First-principles data

Calculations on Ca2AlNbO6 (P21/c) with revPBE+D3 yield an electronic contribution to the dielectric constant of 4.56.

With r2SCAN+rVV10, we obtain for CsCu2I3 (Cmcm) an a of 10.077 Å, a cell length b of 13.066 Å and a c of 6.178 Å. In the lab, it shows a = 10.548, b = 13.172, c = 6.097 Å (diffraction, on the paper's own axes).

With HSE06, corrected for spin-orbit coupling, we obtain for KI (Fm-3m) a formation energy per atom of -1.6 eV/atom. As measured, it has a formation enthalpy of -78.3 kcal/mol, or -1.7 eV/atom (NaCl type, 298 K).

Calculations on YNaTe4O10 (P4_2/nbc, tetragonal) (r2SCAN-optimized structure) with B3LYP yield a computed minimum vertical gap between the valence and conduction bands of 4.92 eV.

With DD-RSH-CAM with spin-orbit coupling, we obtain for chalcopyrite zinc germanium arsenide (r2SCAN-optimized structure) a computed minimum vertical gap between the valence and conduction bands of 1.09 eV. When it is measured, the band gap is 1.15 eV.

With PBE, Reuss's bound, as under hydrostatic pressure, we obtain for hedenbergite (FeCaSi2O6) a bulk modulus B of 102 GPa. Experiment gives it a bulk modulus of 119 GPa (hedenbergite, powder, isothermal, pressure derivative assumed 4, static compression).

With PBEsol, we obtain for potassium lead chloride (KPb2Cl5) (P2_1/c, monoclinic) (remark: it relaxed far from the starting structure) a formation energy per atom of -1.4 eV/atom.

With vdW-DF3-opt2, we obtain for A15 Mo3Si (Pm-3n) a polycrystalline shear modulus G of 132 GPa, an effective isotropic Young modulus Y of 338 GPa, an isotropic transverse contraction ratio of 0.282, an elastic stiffness constant C11 of 483 GPa, an elastic stiffness constant C12 of 146 GPa and an elastic stiffness constant C13 of 146 GPa. Experimentally, it has a Young's modulus of 294.2 GPa (293 K) and a C11 of 505 GPa (single crystal, nanoindentation).